## cubic Hf3ZrO8 (P-43m, cubic)
mTASK results
calculated minimum vertical band gap: 6.143 eV

## trigonal platinum monogermanide (PtGe) (P3m1, trigonal)
r²SCAN results
lowest ω_opt(Γ) (< 0 if imaginary): 43.98 cm⁻¹

## monoclinic Zn6S2Te3Se (Cm, monoclinic)
GGA-PBEsol results
speed of sound (shear waves, polycrystal): 2.252 km s⁻¹
elastic Debye temperature θD: 259.7 K

## rhombohedral GaAl2B2N5 (R3m, rhombohedral), (0001) plane strained biaxially by -2.25%
HSE results
calculated electronic band gap: 3.48 eV

## cubic lead metasilicate (PbSiO3) (Pm-3m, cubic)
PET-OMat-S (machine-learned potential) results
atomic volume: 10.5 Å3/atom
experiment: PbSiO3 (P2/c): volume 14.79 Å³/atom (diffraction)

## zircon-type BTaO4
DSH results
calculated minimum vertical band gap: 6.018 eV

## Al3P2As (I-4m2)
r²SCAN results
remark: doubtful
conduction-band effective mass: 0.33 mₑ

## AgRhS2 (R-3m)
HSE results
calculated electronic band gap: 1.70 eV

## rhombohedral SrVF6 (R-3m, rhombohedral)
HSE results
remark: doubtful: the cells may differ in a second way, such as a distortion that only some of them made, so their differences needn't come from the stated change
calculated electronic band gap: 3.26 eV

## orthorhombic BeZnTe2 (Pmc2_1, orthorhombic)
GGA-PBEsol results
compression modulus: 55 GPa

## orthorhombic Ba2Ir2CoRhB4 (C222, orthorhombic)
r2SCAN+rVV10 results
electronic density of states near the Fermi level (within about 0.2 eV): 0.245 states/eV per atom

## tetragonal Ba3SnO4 (I4/mmm, tetragonal)
optB88-vdW results
lowest ω_opt(Γ) (< 0 if imaginary): -314.3 cm⁻¹

## triclinic Ti2Sn2Te3SSe4 (P1, triclinic), [010]–[001] shear strain: +1.2%
GGA-PBEsol results
remark: doubtful: the gap is so narrow that the bands may be crossed or inverted
calculated electronic band gap: 0.11 eV

## cubic ScHfMo4 (F-43m, cubic)
r2SCAN+SOC results
formation energy: -0.08 eV/atom

## tetragonal Bi3O4Br (P4/mmm, tetragonal)
DFT-LDA results
formation energy: -1.48 eV/atom

## RhCo7 (Fm-3m)
PET-OMat-S (machine-learned potential) results
lowest ω_opt(Γ) (< 0 if imaginary): 96.15 cm⁻¹

## Au2InZn3 (P-4m2)
HSE results
lowest ω_opt(Γ) (< 0 if imaginary): 50.16 cm⁻¹

## NbRh2Al (Fm-3m)
HSE results
remark: without LO-TO splitting
highest phonon wavenumber at q = 0 (without LO–TO splitting): 278 cm⁻¹

## rhombohedral CaCu4P2 (R-3m, rhombohedral), (0001) plane strained biaxially by +1%
HSE results
remark: without LO-TO splitting
highest phonon wavenumber at q = 0 (without LO–TO splitting): 290 cm⁻¹

## Al4As3Sb (Amm2)
r²SCAN results
remark: doubtful
conduction-band effective mass: 0.21 mₑ

## Ba2TaSnO6 (Fm-3m)
MACE-MPA-0 (machine-learned potential) results
Voigt–Reuss–Hill shear modulus: 62.17 GPa
Young's modulus E in the Hill approximation: 151.8 GPa
elastic stiffness constant C11: 178.1 GPa
elastic stiffness constant C12: 47.18 GPa
elastic stiffness constant C44: 60.08 GPa
Poisson's ratio (Voigt–Reuss–Hill average): 0.221

## rhombohedral Cu3VS3Se (R3m, rhombohedral), uniaxial ε_[11-20] = +1.5%, ε⊥ = 0
GGA-PBEsol results
calculated minimum vertical band gap: 1.328 eV

## tetragonal MoPt2Ni (P4/mmm, tetragonal)
EAM (force field) results
lowest ω_opt(Γ) (< 0 if imaginary): 71.35 cm⁻¹

## GeCu (P63/mmc)
GGA-PBEsol results
atomic volume: 15.0 Å3/atom

## trigonal GaAl7Sb8 (P3m1, trigonal)
PET-OMAD-S (machine-learned potential) results
atomic volume: 29.0 Å3/atom

## monoclinic Sr4Pt (P2/m, monoclinic)
r²SCAN results
remark: without LO-TO splitting
highest phonon wavenumber at q = 0 (without LO–TO splitting): 135 cm⁻¹

## triclinic AlClI2 (P1, triclinic)
rVV10 results
formation energy: -1.19 eV/atom

## orthorhombic Sr2Mg4Pt2SnPb (Amm2, orthorhombic)
r2SCAN+SOC results
electronic density of states near the Fermi level (within about 0.4 eV): 0.506 states/eV per atom
ΔH_mix relative to SrMg2PtSn (I4mm) and SrMg2PtPb (I4mm): 0.661 meV per atom

## orthorhombic Ta2TiMo9 (Immm, orthorhombic)
DFT-LDA results
remark: doubtful: it includes the strain energy of another functional's geometry
formation energy: -0.11 eV/atom

## BaCN2 (C2/m)
HSE results
calculated electronic band gap: 4.04 eV

## monoclinic LaInSe2 (P2_1, monoclinic)
r²SCAN results
remark: without LO-TO splitting
highest phonon wavenumber at q = 0 (without LO–TO splitting): 202 cm⁻¹

## monoclinic TlHgFCl2 (P2_1/m, monoclinic)
r2SCAN+rVV10 results
lowest ω_opt(Γ) (< 0 if imaginary): -28.65 cm⁻¹